At the PBE+U level, CrSeO3F (No. 14) shows a magnetic moment per atom of 0.50 Bohr magnetons per atom.
According to DFT-PBE, CrMn3Zn4 (P4/mmm) (remark: not the ground state) has a magnetic moment per atom of 1.43 Bohr magnetons per atom.
According to rev-vdW-DF2, Sn2V4C3Ge3 (P3m1) (on the lattice of Sn2Si4C3Ge3) has a magnetic moment per atom of 0.44 Bohr magnetons per atom.
At the DFT (LDA) level, MnFeNi6 (No. 123) ((001) plane strained biaxially by -2.4%) shows a magnetic moment per atom of 1.12 Bohr magnetons per atom.
At the DFT-r2SCAN level, MnPSe3 (No. 12) (keeping the MnPS3 lattice) shows a magnetic moment per atom of 0.00 Bohr magnetons per atom.
At the DFT-PBEsol level, Ti2Ta2Ru5Ni (No. 99) (-3.6% [100] uniaxial strain, lateral dimensions fixed) shows a magnetic moment per atom of 0.05 Bohr magnetons per atom.
According to DFT (LDA), Al3V2As3 (No. 155) (keeping the In3V2As3 lattice) has a magnetic moment per atom of 0.54 Bohr magnetons per atom.
According to DFT-r2SCAN, Sr2Ca2Co3F14 (No. 189) has a magnetic moment per atom of 0.14 Bohr magnetons per atom.
At the DFT-PBE level, MnCoPtNi (No. 25) shows a magnetic moment per atom of 1.53 Bohr magnetons per atom.
According to HSEsol, tetragonal EuTiO3 ((001) plane strained biaxially by +2.4%) has a magnetic moment per atom of 1.40 Bohr magnetons per atom. Measurements on unstrained EuTiO3 (I4/mcm) find a saturation moment per atom of 1.386 μB (powder, in a saturating field, 1.3 K, saturation magnetisation above 1.4 T).
At the DFT-PBE level, Nb4FeGe (No. 124) shows a magnetic moment per atom of 0.00 Bohr magnetons per atom.
According to DFT-PBE, Co4Hf4Si7 (No. 139) has a magnetic moment per atom of 0.00 Bohr magnetons per atom.
According to AM05, VMoN2 (P4/mmm) (remark: doubtful) has a magnetic moment per atom of 0.00 Bohr magnetons per atom.
According to DFT-r2SCAN, NbV3O8 (No. 8) (alternating spin-up and spin-down (010) planes) has a magnetic moment per atom of 0.00 Bohr magnetons per atom.
At the DFT-PBEsol level, LiMnO2 (No. 59) (+1.5% (010) biaxial strain, out-of-plane dimension fixed) shows a magnetic moment per atom of 0.00 Bohr magnetons per atom.
At the DFT-PBEsol level, face-centered cubic Co shows a magnetic moment per atom of 1.63 Bohr magnetons per atom. Experimentally, it has a saturation moment per atom of 1.7 μB (fcc, bulk phase value).
At the DFT-PBE level, Fe5Ni (No. 65) ((001) plane strained biaxially by -1.5%) shows a magnetic moment per atom of 2.26 Bohr magnetons per atom.
At the DFT-PBEsol level, BiFeO3 (No. 221) shows a magnetic moment per atom of 0.54 Bohr magnetons per atom. In the lab, BiFeO3 (perovskite) shows a saturation moment per atom of 0.01 μB (in a saturating field, 5 K, weak ferromagnetism of canted antiferromagnet, epitaxial film, SQUID magnetometry).
At the DFT-PBEsol level, Co4N (Pm-3m) (spins alternating (111) planes) shows a magnetic moment per atom of 0.00 Bohr magnetons per atom.
According to DFT-r2SCAN, RbK3Cr2F12 (No. 115) has a magnetic moment per atom of 0.22 Bohr magnetons per atom.
At the PBE+D3(BJ) level, VPtSe4 (No. 10) shows a magnetic moment per atom of 0.20 Bohr magnetons per atom.
At the DFT-PBEsol level, NiZnSb (F-43m) (on the lattice of NiMnSb) shows a magnetic moment per atom of 0.00 Bohr magnetons per atom.
According to DFT (LDA), MnTiO2Br2 (Pmm2) (+2% uniaxial strain along [100], other dimensions held) has a magnetic moment per atom of 0.83 Bohr magnetons per atom.
According to DFT-r2SCAN, NaFeP2O7 (No. 4) has a magnetic moment per atom of 0.00 Bohr magnetons per atom.